Simulation summary

At the SevenNet-0 (machine-learned potential) level, corundum-type In2O3 shows a volume of 13.3 Å³/atom. As measured, it has a volume of 12.61 Å³/atom (diffraction).

According to PBE+D3(BJ), K2ZnSiH8 in No. 156 has a volume of 17.2 Å³/atom.

At the LDA level, AlB3N4 in No. 187 shows a volume of 10.4 Å³/atom.

At the PBEsol level, the tungsten molybdenum silicide W2MoSi6 in No. 21 (-0.5% biaxial strain in the (001) plane) shows a volume of 13.2 Å³/atom.

At the PBE+U level, Mn2GeO5 in No. 36 shows a volume of 10.9 Å³/atom.

At the PET-MAD-S 1.6+D3(BJ) (machine-learned potential) level, BiSb3SeTe5 in R3m (-1.5% uniaxial strain along [001]) shows a volume of 32.1 Å³/atom.

According to r2SCAN, HfSnO4 in Pmma (-3% biaxial strain in the (100) plane) has a volume of 19.5 Å³/atom.

According to PBE, Sc4AlN5 in R-3m (+3% biaxial strain in the (0001) plane) has a volume of 11.4 Å³/atom.

According to LDA, layered Li2MnO3 in No. 12 (-0.8% uniaxial strain along [010]) has a volume of 7.7 Å³/atom. In the lab, unstrained Li2MnO3 (C2/m) shows a volume of 8.32 Å³/atom (diffraction).

According to AM05, NaBiSe2 in P4/mmm has a volume of 25.6 Å³/atom.

At the MACE-MPA-0 (machine-learned potential) level, the titanium molybdenum nitride TiMoN2 in No. 187 shows a volume of 9.8 Å³/atom.

At the MACE-MPA-0 (machine-learned potential) level, the strontium aluminum hafnium oxide SrAl2HfO6 in No. 44 (-0.8% biaxial strain in the (001) plane) shows a volume of 10.5 Å³/atom.

At the PBEsol level, ordered AlP0.75As0.25 in No. 166 shows a volume of 16.5 Å³/atom.

According to PBEsol, Hf8C3N3 in No. 12 (+1% biaxial strain in the (001) plane) has a volume of 13.6 Å³/atom.

According to PET-OMAD-S (machine-learned potential), SnIn2Te4 in I-4m2 has a volume of 31.2 Å³/atom.

According to PBEsol, rock-salt PbS has a volume of 25.6 Å³/atom. In experiments on it, the volume is 25.91 Å³/atom (150 K, diffraction).

At the PBEsol level, the yttrium gallium aluminum nitride YGaAl2N4 in No. 111 (-1% uniaxial strain along [001]) shows a volume of 12.4 Å³/atom.

According to rev-vdW-DF2, the tin molybdenum selenide SnMoSe4 in No. 10 has a volume of 23.5 Å³/atom.

According to RPBE, the niobium nitride NbN in No. 225 has a volume of 11.0 Å³/atom. Experiment gives it a volume of 10.57 Å³/atom (diffraction).

At the PBEsol level, antiperovskite Sc3InN (+1% biaxial strain in the (001) plane) shows a volume of 17.5 Å³/atom. When unstrained Sc3InN (Pm-3m) is measured, the volume is 17.60 Å³/atom (diffraction).

According to PET-OMAD-S (machine-learned potential), the platinum cobalt oxide PtCoO2 in No. 166 has a volume of 10.1 Å³/atom.

At the PET-OMAD-S (machine-learned potential) level, ordered Ga0.5Al1.5O3 in No. 146 (+1% uniaxial strain along [11-20]) shows a volume of 8.9 Å³/atom.

At the PBE level, ordered Ge0.25Si0.75O2 in No. 115 (at 6 GPa) shows a volume of 17.5 Å³/atom.

According to PET-MAD-S 1.6 (machine-learned potential), ordered SnSe0.25Te0.75 in No. 166 has a volume of 31.2 Å³/atom.